Computed values

According to DFT (r2SCAN), ZrTi<sub>2</sub>O (space group Cmmm, orthorhombic) (remark: metallic, and in good metals electrons carry most of the heat) has an electronic thermal conductivity from the Wiedemann–Franz law at 300 K of 25 W/(m K), a B/G ratio of 1.56, a longitudinal wave velocity of 7.04 km/s, a shear wave velocity of 4.14 km/s, a Debye velocity of 4.58 km/s, a T<sub>D</sub> of 556 K and a glass limit of κ<sub>lat</sub> of 1.4 W/(m K).
At the DFT (r2SCAN) level, NbNiCuZn (space group P4mm, tetragonal) shows a 4d-projected electron count per Nb site in the occupied bands of 4.4, an occupied Nb 4d band centre relative to E<sub>F</sub> of -2.43 eV, a 3d-projected electron count per Ni site in the occupied bands of 8.9, an occupied Ni 3d band centre relative to E<sub>F</sub> of -2.14 eV, a 3d-projected electron count per Cu site in the occupied bands of 9.7 and an occupied Cu 3d band centre relative to E<sub>F</sub> of -3.46 eV.
According to DFT (r2SCAN), CaAuIn (space group Pnma, orthorhombic) has an optical dielectric constant (real part, 633 nm) of 1.5 and an imaginary part of the dielectric function at 633 nm of 17.
At the r²SCAN+U level, farringtonite-type cobalt phosphate shows a hydrostatic pressure coefficient of the energy gap of -9.4 meV/GPa, a calculated volumetric deformation potential of the energy gap of 0.76 eV, a calculated volume deformation potential of the minimum direct band gap of 0.76 eV, a logarithmic derivative of the magnetic moment with respect to volume of 0.02 and a bulk modulus of 80.8 GPa. In the lab, Co3(PO4)2 (P21/c) shows a bulk modulus of 75 GPa (farringtonite-type monoclinic, 300 K, high-pressure powder XRD).
At the r²SCAN + spin-orbit coupling level, CaTaBO<sub>5</sub> (space group C2/c, monoclinic) shows a valence-band spin splitting of 0.00 meV, a VB spin-splitting coefficient α of 0.00 eV Å, a conduction band spin-splitting energy of 0.00 meV and a spin-splitting coefficient α<sub>CB</sub> of 0.00 eV Å.
At the DFT (r2SCAN) level, TaNb2As (space group I-4) shows a Drude plasma frequency of 1.60 eV, an RMS Fermi velocity of 1.77 ×10⁵ m/s, an interconnect figure of merit ρλ of 37.3 ×10⁻¹⁶ Ω m², a minimum plasma energy ħω_p of 1.49 eV, a largest intraband plasma frequency of 1.80 eV and a resistivity–mean free path product along the best axis of 33.8 ×10⁻¹⁶ Ω m².
At the DFT (r2SCAN) level, Sr<sub>2</sub>Zn<sub>3</sub>InGa<sub>4</sub> (space group P-4m2, tetragonal) shows a C<sub>11</sub> of 108 GPa, a C<sub>12</sub> of 15.3 GPa, a C<sub>13</sub> of 42.6 GPa, a C<sub>33</sub> of 104 GPa, a C<sub>44</sub> of 41.6 GPa and a C<sub>66</sub> of 34.4 GPa.
According to DFT (r2SCAN), CaLaPt<sub>10</sub>Sb<sub>2</sub> (space group R-3, rhombohedral) has an ε<sub>2</sub> at 3 eV excluding the intraband (Drude) term of 14 and an ε<sub>2</sub> at 5 eV excluding the intraband (Drude) term of 7.5.